DFT results

Within HSE06, C20H15NO (P-1) is found to have a calculated E_gap of 2.82 eV.

PdSnSb (P21/c) was studied in HSE06, where its calculated E_gap equals 0.00 eV.

MnHf4N5 (I4/m) was studied in HSE06, where its calculated E_gap equals 0.00 eV.

Within HSE06, CsHgBr3 (Pm-3m) is found to have a calculated E_gap of 0.00 eV. Measurements on CsHgBr3 (trigonal noncentrosymmetric, P32) find a band gap of 3.0 eV (powder, UV-vis diffuse reflectance).